Calculations on CaBaLi2As2 (P-3m1, no. 164) with DFT (PBEsol) yield a lowest optical phonon at the zone centre (negative if imaginary) of 72.98 cm⁻¹.
With DFT (r2SCAN), we obtain for AlGaNbTi (Pmmm, no. 47) (ε_biax = +1% in the (100) plane) a density of states within about 0.2 eV of the Fermi level of 0.521 states/eV per atom, a mean Fermi velocity of 5.104 10⁵ m/s, an energy relative to the unstrained cell of 1.196 meV/atom and a mean in-plane stress, positive in tension of 1.004 GPa.
Calculations on ZnNaTeH (R-3m, no. 166) with rev-vdW-DF2 yield a computed band gap of 2.05 eV.
Calculations on Bi2In2CoAg (F222, no. 22) with PET-OMat-S (machine-learned potential) yield a bulk modulus of 62 GPa.
With DFT (PBEsol), we obtain for GaInPSb (Pmm2, no. 25) a lowest optical phonon at the zone centre (negative if imaginary) of 28.70 cm⁻¹.
Calculations on Ba3Mg2Cu2As4 (P-3m1) with DFT (r2SCAN) yield a mean electron effective mass of 0.66 electron masses.
Calculations on Zn4Mg3S7 (R3m, no. 160) with RS-DDH+SOC yield a computed smallest direct gap of 3.770 eV.
Calculations on In2Se2S (Cm) with rev-vdW-DF2 yield a formation energy of -0.55 eV per atom.
With optB88-vdW, we obtain for IrVZr (Imma, no. 74) (remark: doubtful: it includes the strain energy of another functional's geometry) a formation energy of -0.71 eV per atom.
With hybrid DFT (HSE06), we obtain for GaAgSeTe (Cc, no. 9) (at 1.5 GPa) a lowest optical phonon at the zone centre (negative if imaginary) of 28.85 cm⁻¹.
With DFT-LDA, we obtain for CaCdH2O2F2 (Pm) a transverse speed of sound in a polycrystal of 2.516 km/s and an elastic Debye temperature of 379.9 K.
With hybrid DFT (HSE06), we obtain for AlIn2Sc (P4/mmm, no. 123) a volume of 20.8 Å³ per atom.
Calculations on orthorhombic NiGe (Pnma, no. 62) with DFT (PBEsol) yield a volume of 13.1 Å³ per atom. When NiGe (Pnma) is measured, the volume is 13.40 Å³/atom (diffraction).
Calculations on Pt4Sc4GdLaMg2 (C2/m, no. 12) with hybrid DFT (HSE06) yield a volume of 21.5 Å³ per atom.
With SevenNet-l3i5 (machine-learned potential), we obtain for ZnCu2SiO4 (C2/m, no. 12) a bulk modulus of 144 GPa.
Calculations on MoNbSSe3 (P3m1, no. 156) with rVV10 (remark: without LO-TO splitting) yield a highest zone-center phonon frequency of 361 cm⁻¹.
With optB86b-vdW, we obtain for chalcopyrite GaAgSe2 (+2.4% axial strain in the [110] direction) a volume of 25.1 Å³ per atom. Experimentally, unstrained GaAgSe2 (I-42d) has a volume of 24.42 Å³/atom (diffraction).
With hybrid DFT (HSE06), we obtain for Sn2Zn2S3Se (R3m, no. 160) a computed smallest direct gap of 1.003 eV.
Calculations on InCu2Au3 (P-6m2, no. 187) (at the lattice parameters of Au3Ag2In) with DFT (PBEsol) yield a mean distance to the nearest neighbour of 2.794 Å and a mean distance from the Cu site to its 12 nearest neighbours of 2.887 Å.
Calculations on SnAg4Au (C2/m, no. 12) with DFT (r2SCAN) yield a mean distance from the Au site to its 12 nearest neighbours of 2.953 Å.
Calculations on Al2InCo3 (P4/mmm, no. 123) with hybrid DFT (HSE06) yield a volume of 12.3 Å³ per atom.
Calculations on Mo3TaSe7Te (P3m1, no. 156) with HSE06+D3(BJ) yield a volume of 19.7 Å³ per atom.
With DFT (PBEsol), we obtain for Ni3Sn-type InSc3 a formation energy of -0.32 eV per atom.
Calculations on rocksalt HfN (sheared by +5.4% between the [110] and [001] axes) with hybrid DFT (HSE06) (remark: doubtful) yield an energy relative to the unstrained cell of 13.01 meV/atom.
Calculations on NbAlMg2O6 (R3, no. 146) with MACE-MPA-0 (machine-learned potential) yield an elastic constant C44 of 76.30 GPa, a Poisson's ratio (Hill average) of 0.285, a longitudinal speed of sound in a polycrystal of 8.217 km/s, a transverse speed of sound in a polycrystal of 4.506 km/s and an elastic Debye temperature of 683.2 K.
With rVV10, we obtain for Sn2Ge2STeSe2 (Pm, no. 6) a formation energy of -0.35 eV per atom.
With DFT (r2SCAN), we obtain for AgIrRu2 (Pmmm, no. 47) a resistivity at 300 K of 19.6 μΩ cm.
With DFT (PBEsol), we obtain for WZrTaSi6 (Fmm2, no. 42) a lowest optical phonon at the zone centre (negative if imaginary) of 109.6 cm⁻¹, an electron-phonon coupling constant λ of 0.320 and an electrons' mean free path at 300 K of 9.673 nm.
Calculations on Li8SF6 (R-3, no. 148) with PET-MAD-S 1.6 (machine-learned potential) yield a formation energy of -2.77 eV per atom.
With DFT (PBEsol), we obtain for CuLa3 (P4/mmm, no. 123) (remark: without LO-TO splitting) a highest zone-center phonon frequency of 112 cm⁻¹.
With DFT (PBEsol), we obtain for KFr2IBr2 (C2/m, no. 12) (remark: doubtful) a hole mass (harmonic mean over directions) of 1.809 m_e.
With DFT (PBEsol), we obtain for PtLi2H4 (I4/mmm, no. 139) a volume of 9.1 Å³ per atom.